Simulation summary

## lanthanum rhodium aluminum silicide (LaRhAl4Si2) (P4/mmm, #123)
PET-OMAD-S (machine-learned potential) results
volume: 17.8 Å³ per atom

## Mo-Ru-Al compound Mo4Ru3Al (P4/mmm, #123)
AM05 results
volume: 14.4 Å³ per atom

## ordered Cd0.5Zn0.5Te (P3m1, #156)
bond-order (force field) results
volume: 30.7 Å³ per atom

## Lu-Pd-Ag compound Lu2PdAg (P4/mmm, #123)
MACE-MPA-0 (machine-learned potential) results
volume: 21.6 Å³ per atom

## titanium niobium aluminum carbide (Ti5NbAl2C4) (P3m1, #156)
HSE12s results
volume: 12.5 Å³ per atom

## cadmium hafnium tin oxide (Cd2HfSnO6) (R3, #146)
TM results
volume: 12.6 Å³ per atom

## Hf2RuCu (Fm-3m), +0.8% uniaxial strain along [110]
r²SCAN+SOC results
volume: 16.9 Å³ per atom

## hexagonal CdTe, +1% biaxial strain in the (11-20) plane
r2SCAN meta-GGA results
volume: 35.6 Å³ per atom
expt.: unstrained CdTe (F-43m): volume 34.01 Å³/atom (diffraction)

## indium manganese gallium fluoride (InMnGaF6) (P312, #149), -1.5% biaxial strain in the (0001) plane
GGA-PBEsol results
volume: 16.2 Å³ per atom

## L10 VPt, +1% biaxial strain in the (001) plane
r2SCAN meta-GGA results
volume: 14.2 Å³ per atom
expt.: unstrained VPt (P4/mmm): volume 14.08 Å³/atom (diffraction)

## potassium aluminum fluoride (K2AlF5) (P4/mmm, #123)
GGA-PBEsol results
volume: 16.1 Å³ per atom
expt.: volume 16.45 Å³/atom (diffraction)

## lanthanum yttrium lutetium oxide (LaY2LuO6) (P3m1, #156)
MACE-MPA-0 (machine-learned potential) results
volume: 14.2 Å³ per atom

## Ba2BiSbO6 (R-3, #148), -2% biaxial strain in the (0001) plane
r2SCAN meta-GGA results
volume: 15.4 Å³ per atom
expt.: unstrained Ba2BiSbO6 (R-3): volume 15.66 Å³/atom (diffraction)

## calcium gold silicide (Ca2Au3Si) (Pmm2, #25)
HSE06 hybrid DFT results
volume: 22.0 Å³ per atom

## potassium lithium bismuth antimonide (K2Li4BiSb) (Pmm2, #25)
PBEsol+D3(BJ) results
remark: doubtful: it relaxed to a cell whose proportions differ from the given one's by over 8%
volume: 24.9 Å³ per atom

## Al3Ga2NPAs3 (Cm)
DFT-LDA results
volume: 19.0 Å³ per atom

## indium gallium arsenide (InGa5As6) (P31m, #157), +1.5% uniaxial strain along [11-20]
GGA-PBEsol results
volume: 23.7 Å³ per atom

## Rb2KPdCl5F (Cm)
PET-MAD-S 1.6 (machine-learned potential) results
volume: 27.3 Å³ per atom

## BiSbSe2Te (P2_1/m, #11), at 3 GPa
vdW-DF-cx results
volume: 27.4 Å³ per atom

## B2 MgLa
r2SCAN meta-GGA results
volume: 31.4 Å³ per atom
expt.: volume 31.29 Å³/atom (diffraction)

## CuAgZnSiS4 (I-4, #82)
PET-OMAD-S (machine-learned potential) results
volume: 18.8 Å³ per atom

## ordered Si0.5Sn0.5 (Pmma, #51), at 2 GPa
vdW-DF2 results
volume: 28.6 Å³ per atom

## zirconium titanium carbide (ZrTi2C) (C2/m, #12)
PET-MAD-S 1.6 (machine-learned potential) results
volume: 15.6 Å³ per atom

## CsRbH2S2 (Pm, #6), -0.75% biaxial strain in the (100) plane
GGA-PBEsol results
volume: 27.5 Å³ per atom

## In2Ga3As2Sb3 (R3m, #160), -0.5% biaxial strain in the (10-10) plane
HSE06 hybrid DFT results
volume: 28.6 Å³ per atom

## tin oxide (SnO2) (P2_1/c, #14)
vdW-DF3-opt1 results
remark: doubtful: it relaxed to a cell whose proportions differ from the given one's by over 8%
volume: 11.9 Å³ per atom
expt.: SnO2 (P42/mnm): volume 11.92 Å³/atom (diffraction)

## B1 InN, +0.5% uniaxial strain along [111]
HSE06 hybrid DFT results
volume: 12.5 Å³ per atom
expt.: unstrained InN (P63mc): volume 15.39 Å³/atom (diffraction)

## Au-Pd-In compound Au2PdIn (I4/mmm, #139)
GGA-PBEsol results
volume: 17.1 Å³ per atom

## hafnium tin sulfide (HfSn2S6) (P-3m1, #164)
rVV10 results
volume: 23.3 Å³ per atom

## PdSeO4 (C2/c, #15), +2.4% uniaxial strain along [100]
GGA-PBEsol results
volume: 15.8 Å³ per atom

## TiIrRhPb (I-4m2)
DFT-LDA results
volume: 15.6 Å³ per atom

## NO2 (P-1, #2)
rVV10 results
remark: doubtful: two programs disagree under rVV10
volume: 13.0 Å³ per atom
expt.: NO2 (P21/c): volume 13.54 Å³/atom (228 K, diffraction)